{"compound": "PtSe6Sn2", "space_group": "P-31m", "system": "-0.75% (0001) biaxial strain", "method": "rev-vdW-DF2", "volume [Å³/atom]": 25.4}
{"compound": "Co2Cu2In2TiZr", "space_group": "P-4m2", "system": "-0.8% (110) biaxial strain", "method": "HSE12s+SOC", "volume [Å³/atom]": 15.5}
{"compound": "ordered W0.8Mo0.2N", "space_group": "P-6m2", "method": "WC", "volume [Å³/atom]": 10.1}
{"compound": "BiCu2LiS4", "space_group": "I-42m", "system": "+1.5% (001) biaxial strain", "method": "r²SCAN", "volume [Å³/atom]": 21.1}
{"compound": "AgGa2Pd2", "space_group": "P-3m1", "method": "HSE06", "volume [Å³/atom]": 17.2}
{"compound": "YCuSn", "space_group": "P63mc", "method": "SevenNet-l3i5 (machine-learned potential)", "volume [Å³/atom]": 21.8}
{"compound": "Al2Mo3V6Zn", "space_group": "Immm", "method": "HSE06", "volume [Å³/atom]": 13.9}
{"compound": "In3PO7", "space_group": "R3m", "method": "PET-OMat-S (machine-learned potential)", "volume [Å³/atom]": 14.5}
{"compound": "B2 GaRh", "space_group": "Pm-3m", "method": "TM", "volume [Å³/atom]": 13.6, "experiment": "volume 13.55 Å³/atom (diffraction)"}
{"compound": "Ge3Pb5", "space_group": "R3m", "method": "LDA", "volume [Å³/atom]": 33.1}
{"compound": "wurtzite indium antimonide", "system": "-0.75% [0001] uniaxial strain", "method": "PBE0", "volume [Å³/atom]": 34.7, "experiment": "unstrained InSb (F-43m): volume 33.85 Å³/atom (diffraction)"}
{"compound": "CHfSnZr", "space_group": "P63mc", "method": "HSE06", "volume [Å³/atom]": 17.6}
{"compound": "AgTiZr2", "space_group": "P42/mmc", "method": "PET-MAD-S 1.6 (machine-learned potential)", "volume [Å³/atom]": 19.7}
{"compound": "Ag2GaSnSr", "space_group": "Imm2", "method": "PBEsol", "volume [Å³/atom]": 22.7}
{"compound": "O9PbSi4", "space_group": "C2", "method": "MACE-MPA-0 (machine-learned potential)", "volume [Å³/atom]": 11.5}
{"compound": "RuTaVW", "space_group": "P4mm", "system": "-1.5% [110] uniaxial strain", "method": "rVV10", "volume [Å³/atom]": 15.6}
{"compound": "BaBr6Cs2Mn", "space_group": "P-3m1", "method": "PBEsol", "volume [Å³/atom]": 39.6}
{"compound": "Cs2AgGaF6", "space_group": "Fm-3m", "method": "r²SCAN", "volume [Å³/atom]": 17.0}
{"compound": "SnGe2", "space_group": "P-3m1", "system": "-0.5% biaxial strain in the (0001) plane", "method": "PBEsol", "volume [Å³/atom]": 26.5}
{"compound": "aluminum vanadate", "space_group": "C2/m", "method": "PBEsol", "volume [Å³/atom]": 10.6}
{"compound": "MgCdSe2", "space_group": "P-4m2", "method": "MACE-MPA-0+D3(BJ) (machine-learned potential)", "volume [Å³/atom]": 27.4}
{"compound": "Ga3InN6Sc2", "space_group": "P-3m1", "method": "PET-OMAD-S+D3(BJ) (machine-learned potential)", "volume [Å³/atom]": 10.3}
{"compound": "RaS2", "space_group": "C2/c", "method": "r²SCAN", "volume [Å³/atom]": 32.2}
{"compound": "Sr2AsI", "space_group": "R-3m", "system": "+3% uniaxial strain along [1-100]", "method": "PBEsol", "volume [Å³/atom]": 35.1}
{"compound": "Mo4TaW", "space_group": "P-3m1", "method": "optB88-vdW", "volume [Å³/atom]": 16.2}
{"compound": "Al4As3GaP2", "space_group": "I-4m2", "system": "+1.5% [110] uniaxial strain", "method": "GFN1-xTB (tight binding)", "volume [Å³/atom]": 21.9}
{"compound": "Na2PdC2", "space_group": "P-3m1", "method": "PBEsol", "volume [Å³/atom]": 17.9}
{"compound": "AsCa2MgP", "space_group": "Cmc21", "system": "+1.6% (010) biaxial strain", "method": "PBEsol", "volume [Å³/atom]": 24.4}
{"compound": "chalcopyrite copper indium sulfide", "method": "HSE06", "volume [Å³/atom]": 21.5, "experiment": "volume 21.22 Å³/atom (diffraction)"}
{"compound": "CsRbTeF6", "space_group": "P3", "system": "-0.5% biaxial strain in the (0001) plane", "method": "LDA", "volume [Å³/atom]": 17.3}
{"compound": "magnesium cyanamide", "space_group": "Pnma", "system": "under an applied pressure of 3 GPa", "method": "PET-OMat-S (machine-learned potential)", "volume [Å³/atom]": 10.5}
{"compound": "arsenic triselenide", "space_group": "C2/m", "method": "rVV10", "volume [Å³/atom]": 25.1, "experiment": "volume 23.13 Å³/atom (diffraction)"}